[DFT (r2SCAN)] ScZrAs₂ in R3̄m, No. 166: formation energy per atom = -1.5 eV atom⁻¹
[DFT (r2SCAN)] LaTcRuSi₂ in I4̄m2, No. 119: volumetric mass density = 7.19 g/cm3, decomposition energy (negative if stable) = 5 meV per atom, cohesive energy of the solid = 5.95 eV atom⁻¹, density of states at the Fermi energy = 0.46 per eV per atom
[hybrid DFT (HSE06)] SrAg₄Bi₃MnCr₁₅O₅₆ in P1, No. 1: calculated band gap Eg = 1.8 eV
[DFT (r2SCAN)] Sc₇As₃S₆ in P3̄1m, No. 162: decomposition energy (negative if stable) = 19 meV per atom
[r²SCAN+D4] Fr₃SbTe₃ in P2₁3, No. 198: K0 = 9 GPa
[the study of a defect (r²SCAN, against HSE06's band edges, with one trapped carrier's self-interaction removed)] SiSe₂ in I4̄2d, No. 122, boron-on-silicon substitution (B_Si): dopant formation energy at mid-gap = 0.50 eV
[r²SCAN+D4] PtTe in R3̄m, No. 166: shear modulus G = 28 GPa, Young modulus = 74 GPa
[r²SCAN+rVV10] CsTbTeI₂ in Pnma, No. 62 (remark: 4f moments left out): magnetic moment = 0.0 μB/atom
[r²SCAN+D4] BiSe in P3̄m1, No. 164: cell volume per atom = 30 Å³ per atom; vs experiment: BiSe (Fm-3m): volume = 26.87 Å³/atom (diffraction)
[DFT (r2SCAN)] Ba₈Bi₂O₁₁ in P2₁/c, No. 14: formation energy per atom = -2.4 eV atom⁻¹
[BEEF-vdW, on RPBE's structures] Co₂AlGe₂ (0001) in P3̄m1, No. 164, slab: large: ΔE_COOH* (BEEF-vdW) = -0.32 eV, ΔE_HCOO* (BEEF-vdW) = -0.52 eV, ΔΔE_ads(COOH − HCOO) calculated with BEEF-vdW = 0.20 eV
[r²SCAN+U, with faces that a learned potential relaxed and DFT didn't] ZnNi₁₂O₆(OH)₁₀F₄ in C2/m, No. 12, face: (3 1 2): formation energy of a 5 nm nanoparticle from MLIP-relaxed slabs (no DFT relaxation) = -1.319 eV atom⁻¹
[hybrid DFT (HSE06)] AgZnGaS₃ in C222₁, No. 20: calculated band gap Eg = 2.4 eV
[r²SCAN+rVV10] Ag₂MnGaSe₄ in I4̄, No. 82: formation energy per atom = -0.5 eV atom⁻¹
[DFT (r2SCAN)] ordered Ta₀.₅Nb₀.₅Ni₃ in P6̄m2, No. 187: K0 = 239 GPa
[G₀W₀@r²SCAN] spinel MnFe₂O₄ in Fd3̄m, No. 227, start: r²SCAN: G0W0 quasiparticle band gap (r2SCAN starting point) = 1.29 eV, minimum spin-conserving direct band gap (r2SCAN+G0W0) = 1.29 eV, splitting between majority- and minority-spin conduction band minima in r²SCAN-based G0W0 = 2.08 eV, energy separation between the spin-up and spin-down valence band maxima in single-shot GW starting from r2SCAN = 0.58 eV; vs experiment: MnFe2O4 (Fd-3m): optical gap = 1.5 eV (nanostructure, 6 nm, diffuse reflectance)